rhombohedral V₃Cr₄ [R3̄, rhombohedral], at p = 5 GPa by r2SCAN → cell length a 10.71 Å, length of lattice vector c 4.964 Å, density ρ 7.285 g/cm3, mean nearest-neighbor separation 2.464 Å, shortest bond length from Cr to its first coordination sphere 2.459 Å, maximum first-shell bond length around chromium 2.505 Å
tetragonal NbMnPd₆ [P4/mmm, tetragonal], at p = 10 GPa by PBEsol+DMFT → largest persistent d-electron local moment in the paramagnet 4.109 μ_B, maximum equal-time d-shell moment 4.185 μ_B
monoclinic Cs₆RbKCu₄P₄ [Cm, monoclinic] by PBEsol → density ρ 4.463 g/cm3, mean nearest-neighbor separation 2.858 Å, cell length a 12.46 Å, length of lattice vector b 12.08 Å, length of lattice vector c 7.478 Å, lattice angle β of the conventional cell 120.8 degrees
orthorhombic La₃Cu [Cmcm, orthorhombic] by r2SCAN → cell length a 3.840 Å, length of lattice vector b 12.51 Å, length of lattice vector c 10.20 Å, density ρ 6.510 g/cm3, mean nearest-neighbor separation 3.035 Å, minimum distance from Cu to any other atom 3.018 Å
YAG (yttrium aluminium garnet) [Ia3̄d, cubic] by SevenNet-0 (machine-learned potential) → mean atomic volume 11.1 Å^3/atom; vs measured: volume 10.83 Å³/atom (diffraction)
monoclinic Si₂H₂Cl₄ [P2₁/c, monoclinic], uniaxial [001] strain of +1.5% by LDA (remark: doubtful) → reciprocal of the direction-averaged inverse hole effective mass 6.927 m_e
cubic NiFe [Pm3̄m, cubic] by mBEEF → electronic DOS in a window of about ±0.2 eV centered on the Fermi energy 1.157 states/eV per atom, spin polarisation in the vicinity of the Fermi level -73.72 %, largest local magnetic moment (spin contribution) 3.070 μ_B; vs measured: Fe0.5Ni0.5 (alloy, Fm-3m): ordered moment 2.6 μB (for Fe, neutron diffraction and magnetometry)
tetragonal EuLiTeF [P4/nmm, tetragonal] by HSE06 → formation energy -2.43 eV per atom
orthorhombic Ru₄Co₂PtNi [Amm2, orthorhombic] by r²SCAN+rVV10 → magnetic moment 0.73 Bohr magnetons per atom
tetragonal ZrNiGe₄ [P4/mmm, tetragonal] by PBEsol → density ρ 6.993 g/cm3, mean nearest-neighbor separation 2.507 Å, cell length a 3.793 Å, length of lattice vector c 7.270 Å, Ni-site bond length averaged over the 6 nearest neighbours 2.444 Å
cubic Cs₂TlAlCl₆ [Fm3̄m, cubic], ε_biax = +0.75% in the (111) plane by HSE06 (remark: doubtful) → electron effective mass m* 0.45 m_e
orthorhombic POCl₃ [Pmn2₁, orthorhombic] by HSE06+D3 (remark: doubtful: two programs disagree under rev-vdW-DF2) → length of lattice vector c 5.238 Å
body-centered cubic metallic silver by LDA → mean atomic volume 16.3 Å^3/atom; vs measured: Ag (Fm-3m): volume 17.06 Å³/atom (diffraction)
tetragonal Ti₂FeNi₉ [P4/mmm, tetragonal] by EAM (force field) → lowest zone-center optical phonon frequency (negative if imaginary) 97.86 1/cm
C2H8BrN [C2/m], on the lattice of C2H8IN by rVV10 → computed energy gap 4.33 eV
rhombohedral OsBi₆O₁₂ [R3̄, rhombohedral] by r2SCAN → cell length a 10.33 Å, length of lattice vector c 9.328 Å, density ρ 9.457 g/cm3, mean nearest-neighbor separation 2.095 Å, shortest bond length from Os to its first coordination sphere 1.942 Å, maximum first-shell bond length around osmium 1.942 Å
Hf2ZrMoSe8 [C2/m] by BEEF-vdW → magnetic moment 0.13 Bohr magnetons per atom
trigonal ScInPbCl₆ [P312, trigonal], uniaxial [0001] strain of +1% by HSE06 → computed energy gap 4.36 eV
rhombohedral VS₂H [R3m, rhombohedral] by LDA → bulk elastic modulus 61 GPa
HfTiGe2O8 [I-4], +1.6% biaxial strain in the (001) plane, other dimensions held by PBEsol → median optical transition energy 6.801 eV, E_strain 8.737 meV atom⁻¹, average in-plane stress (tensile positive) 9.186 GPa
tetragonal Ba₂IrO₄ [I4/mmm, tetragonal], ε_biax = -1% in the (001) plane by PET-OMat-S (machine-learned potential) → E_strain 2.454 meV atom⁻¹, average in-plane stress (tensile positive) -2.579 GPa
trigonal TaTiSe₄ [P3̄m1, trigonal] by r²SCAN+D3(BJ) → mean atomic volume 21.9 Å^3/atom
PdNiInSb [P4mm] by M06-SX → electronic DOS in a window of about ±0.2 eV centered on the Fermi energy 0.266 states/eV per atom, Fermi velocity averaged over the Fermi surface 8.742 10⁵ m/s
trigonal elemental selenium [P3₁21, trigonal] by r²SCAN+D3(BJ) (remark: doubtful: it relaxed to a cell whose proportions differ from the given one's by over 8%) → mean atomic volume 27.0 Å^3/atom; vs measured: volume 27.10 Å³/atom (diffraction)